Calculated properties

We ran WC on InMnAu2 intermetallic [Fm-3m] and found that its volume is 17.5 Å³ per atom.

When C8H8N2O2 [C2/c] is calculated with OFR2, the calculated smallest direct gap is 2.660 eV.

Measurements on In (I4/mmm) find a volume of 26.02 Å³/atom (diffraction). We ran SevenNet-0 (machine-learned potential) on indium metal (In) [Immm] (remark: doubtful: it relaxed to a cell whose proportions differ from the given one's by over 8%) and found that its volume is 27.7 Å³ per atom.

We ran HSE06 on TaIr3Al2 intermetallic [P4/mmm] (pressure: 5 GPa) and found that its volume is 13.8 Å³ per atom.

When Nb3Pt2 intermetallic [I4/mmm] is calculated with PBEsol, the elastic constant C33 is 346.0 GPa, the elastic constant C44 is 76.17 GPa, the Poisson's ratio (Hill average) is 0.358, the longitudinal speed of sound in a polycrystal is 4.853 km/s, the transverse speed of sound in a polycrystal is 2.284 km/s and the elastic Debye temperature is 299.6 K.

When K2PdSe2 [Cmc21] (on the lattice of K2PdS2) is calculated with revTPSS, the electron effective mass is 0.64 electron masses.

We ran PET-OMat-S (machine-learned potential) on Rh2Ir4In7Sn intermetallic [Pm] (remark: without LO-TO splitting) and found that its highest zone-center phonon is 190 cm⁻¹.

We ran PBEsol on Sr2ZrO2Se2 [I4/mmm] and found that its hole mass (harmonic mean over directions) is 0.376 m_e, its shear modulus (Hill average) is 50.37 GPa, its Young's modulus (Hill average) is 124.6 GPa, its elastic constant C11 is 199.8 GPa and its elastic constant C12 is 78.68 GPa.

When NaGaCl3Br [Cm] (-1.2% uniaxial strain along [010]) is calculated with evGW0@r2SCAN, the calculated smallest direct gap is 7.420 eV.

We ran r2SCAN on Cr3Mo5 intermetallic [Im-3m] and found that its volume is 14.1 Å³ per atom.

When a freestanding sheet of NpTeO5 is calculated with HISS, the electron affinity is 4.43 eV.

We ran r2SCAN+rVV10 on silicon(IV) selenide (SiSe2) [P-3m1] (remark: doubtful: it includes the strain energy of another functional's geometry) and found that its energy relative to the P21/c structure is 109.1 meV/atom.